First-principles data

Ni2Pd4Cu3In3 (space group P3m1), at 6 GPa | PET-OMat-S (machine-learned potential) | atomic volume: 14.5 Å³/atom
L12 lanthanum tristannide | PBEsol+U | atomic volume: 26.5 Å³/atom [observed: volume = 27.17 Å³/atom (diffraction)]
SiH2Br2 (space group C2/c), at 4 GPa | PBEsol+D3(BJ) | atomic volume: 15.6 Å³/atom
IrPtNi2Si5 (space group Imm2) | SevenNet-l3i5 (machine-learned potential) | atomic volume: 14.6 Å³/atom
ordered ZrS0.5Se1.25Te0.25 (space group P3m1), +1.5% biaxial strain in the (0001) plane | rev-vdW-DF2 | atomic volume: 25.5 Å³/atom
BaAuP (space group P-6m2) | r2SCAN meta-GGA | atomic volume: 25.7 Å³/atom
AgCdSbS4 (space group C2), I-4 order | r2SCAN meta-GGA | atomic volume: 26.8 Å³/atom
MgMnCo2 (space group R-3m) | PET-OMat-S (machine-learned potential) | atomic volume: 12.1 Å³/atom
VCoGe (space group Pnma) | MACE-MPA-0 (machine-learned potential) | atomic volume: 13.0 Å³/atom
GaAl4P4As (space group R3m) | GGA-PBEsol | atomic volume: 20.9 Å³/atom
C2H7ClN4O5 (space group P21/c), at 2 GPa | HSE06+D3(BJ) | atomic volume: 8.7 Å³/atom
PtCo5Al6 (space group Cmmm) | PET-OMat-S (machine-learned potential) | atomic volume: 12.2 Å³/atom
Cd3CaO4 (space group Cmmm) | r2SCAN meta-GGA | atomic volume: 13.3 Å³/atom
Hf2Ti2SnS10 (space group C2/m), at 6 GPa | rev-vdW-DF2 | atomic volume: 18.7 Å³/atom
BaZrAs2 (space group P63/mmc) | vdW-DF2 | atomic volume: 29.2 Å³/atom
ordered Cd0.875Hg0.125S0.75Se0.25 (space group P3m1) | SevenNet-0 (machine-learned potential) | atomic volume: 27.3 Å³/atom
Ag5Pd3Al (space group Imm2), -2.4% biaxial strain in the (010) plane | r2SCAN meta-GGA | atomic volume: 15.9 Å³/atom
In2O3 (space group C2/m) | PET-OMat-S+D3(BJ) (machine-learned potential) | atomic volume: 12.5 Å³/atom [observed: In2O3 (R-3c): volume = 12.61 Å³/atom (diffraction)]
Ba2Ag3Se2Te2 (space group I4/mmm) | GGA-PBEsol | atomic volume: 28.9 Å³/atom
ZrNi2In5 (space group I4/mmm) | MACE-MPA-0 (machine-learned potential) | atomic volume: 19.3 Å³/atom
ordered Ta0.625Nb0.375 (space group P4/mmm), +1.5% biaxial strain in the (001) plane | SevenNet-l3i5 (machine-learned potential) | atomic volume: 18.5 Å³/atom
TaTiN (space group P4/nmm) | LAK | atomic volume: 13.1 Å³/atom
MoPd3Si5 (space group P3m1) | r2SCAN+rVV10 | atomic volume: 16.0 Å³/atom
tungsten(IV) oxide (WO2) (space group I41/amd) | PET-OMAD-S (machine-learned potential) | atomic volume: 10.8 Å³/atom [observed: WO2 (P21/c): volume = 11.09 Å³/atom (diffraction)]
cadmium(II) oxide (CdO) (space group Fm-3m), +1% biaxial strain in the (001) plane | r2SCAN meta-GGA | atomic volume: 13.3 Å³/atom [observed: unstrained CdO (Fm-3m): volume = 12.95 Å³/atom (diffraction)]
IrPt (space group R-3m) | GGA-PBEsol | atomic volume: 14.5 Å³/atom
Au2SiSTe2 (space group I4mm) | GGA-PBEsol | atomic volume: 22.4 Å³/atom
Ag2ZnSiSe2Te2 (space group C2) | GGA-PBEsol | atomic volume: 26.1 Å³/atom
IrGa2O6 (space group Pnnm), +2% uniaxial strain along [100] | GGA-PBEsol | atomic volume: 10.9 Å³/atom
Ga2AlPSe3 (space group Cm) | MACE-MPA-0 (machine-learned potential) | atomic volume: 24.2 Å³/atom
In3Al2P5 (space group R3m) | r2SCAN meta-GGA | atomic volume: 23.5 Å³/atom
BaIn2O4 (space group P21/m), -1.6% biaxial strain in the (100) plane | SevenNet-0 (machine-learned potential) | atomic volume: 16.0 Å³/atom [observed: unstrained BaIn2O4 (P21/c): volume = 14.68 Å³/atom (diffraction)]